Calculated properties

Q: What does DFT-HSE06 give for a two-dimensional structure of CdHgI4?
A: The conduction band minimum below the vacuum level is 4.72 eV.

Q: What does DFT (LDA) give for CrPdOSe (space group Pm) (uniaxial strain ε = -0.8% along [001])?
A: The magnetic moment per atom is 0.00 Bohr magnetons per atom.

Q: What does vdW-DF-cx give for alpha-SnO (space group P4/nmm)?
A: The V/N is 17.9 Å3/atom.
In the lab, it shows a volume of 17.48 Å³/atom (diffraction).

Task: estimate the PBE+D3(BJ) result for Sc2Te3 (space group R-3m).
Answer: arithmetic mean of the Voigt and Reuss shear moduli 22.39 GPa, Young's modulus (Voigt–Reuss–Hill average) 55.02 GPa, second-order elastic constant C11 75.30 GPa, second-order elastic constant C12 18.01 GPa and second-order elastic constant C13 16.52 GPa

Q: What does DFT-PBEsol give for Li2CdPb (space group Fm-3m)?
A: The formation energy from the elements is -0.29 eV per atom.

Task: estimate the DFT-PBE result for Ni (space group Fm-3m) (-1% biaxial strain in the (111) plane).
Answer: calculated energy band gap 0.00 eV
Experiment gives unstrained Ni (Fm-3m) a band gap of 0 eV (a metal, no gap).

Task: estimate the DFT-PBEsol result for anatase (TiO2).
Answer: formation energy from the elements -3.16 eV per atom
As measured, TiO2 (I41/amd) has a formation enthalpy of -940 kJ/mol (anatase, 298 K).

Task: estimate the DFT-PBE result for InAlO3 (space group R3c).
Answer: lowest optical phonon frequency at Γ (imaginary shown as negative) 140.6 1/cm

Q: What does HSE06@PBE give for InGa6AlN8 (space group Pm) (-1% equibiaxial strain in (010))?
A: The calculated energy band gap is 2.88 eV.

Q: What does DFT-PBEsol give for Hf2ZrSiO8 (space group I-4m2) (+1.5% equibiaxial strain in (001))?
A: The unit-cell parameter a is 6.824 Å, the unit-cell parameter c is 6.322 Å, the ρ is 6.817 g/cc, the mean NN distance is 1.851 Å, the distance from oxygen to the closest atom in its first coordination shell is 1.660 Å and the εzz (z normal to the (001) plane) is -0.947 %.

Task: estimate the DFT-PBEsol result for CdZnS2 (space group P3m1) (+2% uniaxial strain along [0001]).
Answer: ⟨ε⊥⟩ -0.605 %

Task: estimate the GLLB-SC result for GeSiO4 (space group Cmmm) (+2% biaxial strain in the (001) plane).
Answer: calculated energy band gap 5.11 eV

Task: estimate the AM05 result for K2ClBr (space group R-3m) (-0.5% equibiaxial strain in (0001)).
Answer: conduction-band effective mass 0.41 m0

Task: estimate the DFT (LDA) result for In2PAs (space group Pmn21) ([010]–[001] shear strain: +2.25%).
Answer: calculated energy band gap 0.00 eV

Q: What does DFT-PBEsol give for TaNb3P4 (space group Pmm2) (-1.2% biaxial strain in the (010) plane)?
A: The V/N is 15.3 Å3/atom.

Q: What does MACE-MPA-0 (machine-learned potential) give for NiPd (space group P63/mmc)?
A: The arithmetic mean of the Voigt and Reuss shear moduli is 70.90 GPa, the Young's modulus (Voigt–Reuss–Hill average) is 187.0 GPa, the second-order elastic constant C11 is 262.2 GPa, the second-order elastic constant C12 is 135.8 GPa, the second-order elastic constant C13 is 108.9 GPa and the second-order elastic constant C33 is 316.9 GPa.

Task: estimate the DFT-PBE result for Na2GeO3 (space group Cmc21) (+2.25% equibiaxial strain in (001)).
Answer: V/N 15.0 Å3/atom
As measured, unstrained Na2GeO3 (Cmc21) has a volume of 13.78 Å³/atom (diffraction).

Q: What does DFT (LDA) give for Fe (space group Fm-3m) (remark: doubtful)?
A: The E − E_bcc is -99.29 meV/atom.

Q: What does DFT-PBEsol give for InAlN2 (space group P-6m2)?
A: The calculated Eg (direct) is 1.306 eV.
Measurements on Al0.5In0.5N (alloy, wurtzite, P63mc) find an optical gap of 2.56 eV (film, sputtered on sapphire, degenerate n-type 10^20-10^21 cm-3, Burstein-Moss shifted).

Task: estimate the PBE+D3(BJ) result for Mo2SSe3 (space group P-6m2).
Answer: V/N 19.1 Å3/atom

Q: What does GFN1-xTB (tight binding) give for B5P3As2 (space group R3m)?
A: The V/N is 12.4 Å3/atom.

Task: estimate the PW91 result for Au2AlSn (space group P-6m2) (-2.25% uniaxial strain along [0001], other dimensions held).
Answer: N(E) within ~0.2 eV of EF 0.291 states/eV per atom, average vF 10.61 10⁵ m/s, E(ε) − E(0) 5.724 meV/atom and σ_uniaxial (tensile > 0) -3.888 GPa

Q: What does DFT-PBEsol give for RuVO4 (space group P21/c) (-1% equibiaxial strain in (001))?
A: The N(E) within ~0.4 eV of EF is 0.842 states/eV per atom, the E(ε) − E(0) is 3.000 meV/atom and the mean biaxial stress (tension positive) is -4.948 GPa.

Q: What does DFT-PBEsol give for AgSeVO5 (space group Pbcm) (-0.75% equibiaxial strain in (100))?
A: The V/N is 13.2 Å3/atom.

Q: What does PET-OMat-S (machine-learned potential) give for Y2SSe2 (space group P-6m2) (+2% biaxial strain in the (0001) plane, other dimensions held)?
A: The E(ε) − E(0) is 11.27 meV/atom and the mean biaxial stress (tension positive) is 2.860 GPa.

Q: What does DFT-PBE give for SiMo (space group Pm-3m)?
A: The N(E) within ~0.2 eV of EF is 1.152 states/eV per atom and the average vF is 4.421 10⁵ m/s.

Task: estimate the DFT-PBEsol result for Cs2KSbI6 (space group Fm-3m).
Answer: calculated energy band gap 2.32 eV

Task: estimate the SCAN result for TaNbC (space group P2/m).
Answer: calculated energy band gap 0.00 eV

Task: estimate the DFT-r2SCAN result for Sn3Sb4 (space group Fd-3m) (P = 3 GPa) (remark: doubtful: it includes the strain energy of another functional's geometry).
Answer: H − H(P63/m) 41.74 meV/atom

Q: What does CHGNet 0.3.0 (machine-learned potential) give for Si3Ge3N8 (space group Pm) (+1% equibiaxial strain in (001))?
A: The E(ε) − E(0) is 1.825 meV/atom and the mean biaxial stress (tension positive) is 2.504 GPa.

Q: What does RPBE give for InGaAsSb (space group P3m1) (-0.8% equibiaxial strain in (10-10))?
A: The N(E) within ~0.2 eV of EF is 0.083 states/eV per atom.

Task: estimate the DFT-PBEsol result for a two-dimensional structure of Hf2TiSnS8 (+1.5% in-plane uniaxial strain perpendicular to the shortest lattice vector) (remark: doubtful: the differences between the cells may be largely numerical noise or rounding).
Answer: mh* (harmonic average over directions) 0.317 m0